When InScO3 (P63/mmc) is calculated with PET-MAD-S 1.6 (machine-learned potential), the atomic volume is 12.8 Å³/atom.
When Ta1 Ti1 (Cmmm, no. 65) ((010) in-plane biaxial strain of -0.5%) is calculated with GGA-PBEsol, the atomic volume is 17.0 Å³/atom.
When Ga1 P1 is calculated with GFN1-xTB (tight binding), the atomic volume is 22.5 Å³/atom. Experiment gives it a volume of 20.24 Å³/atom (diffraction).
We ran PET-MAD-S 1.6 (machine-learned potential) on Hf1 Mo2 N3 (P-6m2, no. 187) ((0001) in-plane biaxial strain of +1.2%) and found that its atomic volume is 10.8 Å³/atom.
We ran DFT-LDA on ordered AlIn0.5Ga0.5S3 (R3, no. 146) and found that its atomic volume is 18.0 Å³/atom.
We ran GGA-PBEsol on spinel CoNi2S4 (Fd-3m) and found that its atomic volume is 14.1 Å³/atom.
When defect chalcopyrite HgIn2Te4 is calculated with PET-OMAD-S (machine-learned potential), the atomic volume is 34.3 Å³/atom. Experiment gives HgIn2Te4 (I-4) a volume of 33.81 Å³/atom (diffraction).
We ran SevenNet-l3i5 (machine-learned potential) on Fe1 Pt1 (Pm-3m, no. 221) (remark: not the ground state) and found that its atomic volume is 14.4 Å³/atom. When Fe1 Pt1 (P4/mmm) is measured, the volume is 13.80 Å³/atom (diffraction).
We ran GGA-PBE on WO3 (P-421m) and found that its atomic volume is 14.3 Å³/atom. Experimentally, WO3 (P21/c) has a volume of 13.24 Å³/atom (diffraction).
When Pb2Si6CGe7 (P3m1) (at 1 GPa) is calculated with GGA-PBEsol, the atomic volume is 21.5 Å³/atom.
We ran MACE-MPA-0 (machine-learned potential) on O4 P1 Sc1 (I-4, no. 82) and found that its atomic volume is 21.1 Å³/atom. Experiment gives O4 P1 Sc1 (I41/amd) a volume of 10.50 Å³/atom (diffraction).
When C2 Hf2 N1 Zr1 (P3m1, no. 156) is calculated with PET-MAD-S 1.6 (machine-learned potential), the atomic volume is 12.4 Å³/atom.
We ran MACE-MPA-0 (machine-learned potential) on Al1 Au1 Cd1 Se4 (R3m, no. 160) and found that its atomic volume is 26.3 Å³/atom.
When ordered Cs0.5Rb0.5Br (P4/mmm, no. 123) is calculated with AM05, the atomic volume is 38.6 Å³/atom.
When Mg2 O3 Zn1 (I4/mmm, no. 139) ((001) in-plane biaxial strain of -0.8%) is calculated with rigid-ion Morse (force field), the atomic volume is 9.3 Å³/atom.
We ran PET-OMAD-S (machine-learned potential) on monoclinic HfO2 (uniaxially strained by -2% along [010]) and found that its atomic volume is 11.3 Å³/atom. Measurements on unstrained HfO2 (P21/c) find a volume of 11.53 Å³/atom (diffraction).